First-principles data

When unstrained InP (F-43m) is measured, the volume is 25.41 Å³/atom (diffraction).
Task: estimate the Vashishta (force field) result for wurtzite InP (P63mc) (+1.5% uniaxial strain along [0001]).
Answer: volume per atom 26 A^3/atom

Task: estimate the DFT-r2SCAN result for CdZnSeS (Pmm2) (-3% biaxial strain in the (001) plane, other dimensions held).
Answer: strain energy per atom 19.03 meV/atom and mean biaxial stress (tension positive) -4.540 GPa

Task: estimate the DFT-r2SCAN result for Mo3 N7 Ti4 (C2/m, monoclinic).
Answer: volume per atom 10 A^3/atom

Q: What does DFT-PBEsol give for TaWGe2Si2 (Cm)?
A: The unit-cell edge length a is 8.768 Å, the b is 3.281 Å, the cell length c is 6.580 Å, the theoretical density is 10.71 g cm⁻³, the mean NN distance is 2.648 Å and the lattice parameter β (conventional cell) is 111.9 °.

Q: What does DFT-PBE give for Ba2 O6 Sn1 Ti1 (Fm-3m, cubic)?
A: The Poisson's ratio (Hill) is 0.239, the vL (polycrystal) is 6.500 km/s, the transverse sound velocity vt of the polycrystalline aggregate is 3.809 km/s and the elastic Debye temperature θD is 524.5 K.

Experiment gives TiN (Fm-3m) a band gap of 0 eV (rock-salt (B1), a metal, no gap).
Task: estimate the r2SCAN+rVV10 result for rock-salt TiN (Fm-3m).
Answer: calculated electronic band gap 0.0 eV

Q: What does DFT-PBE give for Mg3 N4 Sr3 (P2/m, monoclinic) (in the unit cell of Ca3Mg3N4)?
A: The mean NN distance is 2.141 Å and the average distance from the Sr site to its first coordination shell is 2.629 Å.

Task: estimate the PET-OMat-S (machine-learned potential) result for RuGe (Pm-3m) (+2.4% uniaxial strain along [001]).
Answer: lowest optical phonon frequency at Γ (imaginary shown as negative) 148.0 1/cm